Simulation summary

ordered PtGe0.5Si0.5 (Pmn21, no. 31)
functional: GGA-PBE
average DOS within approximately ±0.2 eV of the Fermi level: 0.243 states/eV per atom

GaN5O14 (I-4, no. 82), +1.5% biaxial strain parallel to (001)
functional: rev-vdW-DF2
calculated energy gap: 1.41 eV

ZrWC2 (Pmm2, no. 25)
functional: GGA-PBE
lowest Γ-point phonon frequency excluding acoustic modes (imaginary reported as negative): 115.1 cm⁻¹

MnCrF4 (Cmmm, no. 65)
functional: GGA-PBEsol
cell volume per atom: 12.5 A^3/atom

ordered Ge0.5Si0.5C (R3m, no. 160)
functional: r²SCAN
conduction-band effective mass: 0.31 m_0

ε-Ag3Sn (Pmmn)
functional: rSCAN
average DOS within approximately ±0.2 eV of the Fermi level: 0.264 states/eV per atom

MoZrS4, nanosheet
functional: GGA-PBEsol
mean nearest-neighbour distance: 2.454 Å
thickness between the outermost atoms: 3.303 Å
lattice parameter along the a axis: 3.357 Å
b lattice parameter: 11.68 Å
average nearest-neighbor distance at the 6-coordinate Mo site: 2.453 Å

Sr2ZrSnO6 (I4/m, no. 87), -2.4% biaxial strain parallel to (100)
functional: rigid-ion Morse (force field)
cell volume per atom: 13.4 A^3/atom

In4TeSeS2 (P3m1, no. 156), +1% biaxial strain parallel to (0001)
functional: PBE+D3(BJ)
strain energy Es: 1.259 meV atom⁻¹
average in-plane stress (σxx + σyy)/2 (tensile > 0): 0.694 GPa

Ge4SSeTe2 (P1)
functional: rev-vdW-DF2
conduction-band effective mass: 0.23 m_0

Ga2AlNAs2 (Pm, no. 6)
functional: GGA-PBE
remark: without LO-TO splitting
highest-frequency Γ mode without LO–TO splitting: 527 cm⁻¹

Sb2Se2Te (R-3m, no. 166)
functional: PBE+D3(BJ)
cell volume per atom: 27.9 A^3/atom
lab value: Sb2Se2Te (R3m): volume = 28.79 Å³/atom (diffraction)

Zn3SSeTe (P3m1), -0.75% biaxial strain in the (0001) plane
functional: Stillinger-Weber (force field)
cell volume per atom: 23.7 A^3/atom

Gd2IrRh4B4 (Fmmm, no. 69)
functional: PBE+U
cell volume per atom: 13.9 A^3/atom

Al4Sb3P (P-43m)
functional: GGA-PBEsol
lowest Γ-point phonon frequency excluding acoustic modes (imaginary reported as negative): 65.39 cm⁻¹

ordered Zr0.5Ti0.5O2 (Pmn21, no. 31)
functional: GGA-PBE
conduction-band effective mass: 0.97 m_0